Simulation summary

| crystal | symmetry | case | theory | volume [Å³ per atom] | expt. |
|---|---|---|---|---|---|
| Al2AsIn6P7 | P3m1 | - | GFN1-xTB (tight binding) | 25.2 | - |
| Sc4InGaN6 | Pm | - | MACE-MPA-0 (machine-learned potential) | 11.4 | - |
| CsAlO2 (cesium aluminate) | Fd-3m | - | WC | 16.9 | volume 16.60 Å³/atom (diffraction) |
| RuW2NbO8 | Cmmm | at 6 GPa | PBEsol | 10.8 | - |
| PbSi5 | C2/m | +2% biaxial strain in the (010) plane | PBEsol | 23.3 | - |
| Al2As4GaSc | P4/mmm | - | r2SCAN | 19.1 | - |
| PbSn2SSe2 | P3m1 | - | PBEsol | 26.1 | - |
| ordered Mg0.125Zn0.875S | P3m1 | +1% biaxial strain in the (0001) plane | MACE-MPA-0 (machine-learned potential) | 20.9 | - |
| Al (aluminum) | Fm-3m | - | r2SCAN | 15.9 | volume 16.60 Å³/atom (diffraction) |
| ordered MgS0.2Se0.8 | I-4m2 | - | PET-OMAD-S (machine-learned potential) | 25.4 | - |
| CuCo2 | C2/m | - | PBEsol | 10.7 | - |
| antiperovskite Ca3NSb | - | -1% uniaxial strain along [110] | PBE | 23.1 | unstrained Ca3NSb (Pm-3m): volume 22.87 Å³/atom (diffraction) |
| Si8Ta3Ti | C222 | -1.2% uniaxial strain along [010] | r2SCAN | 14.3 | - |
| KSbF6 | P42/mcm | - | SevenNet-l3i5 (machine-learned potential) | 17.7 | - |
| ordered Pt2Ge0.25Si0.75 | Pm | - | PET-OMat-S (machine-learned potential) | 15.3 | - |
| HfZrTi2O8 | C222 | +3.6% uniaxial strain along [001] | PBEsol | 12.8 | - |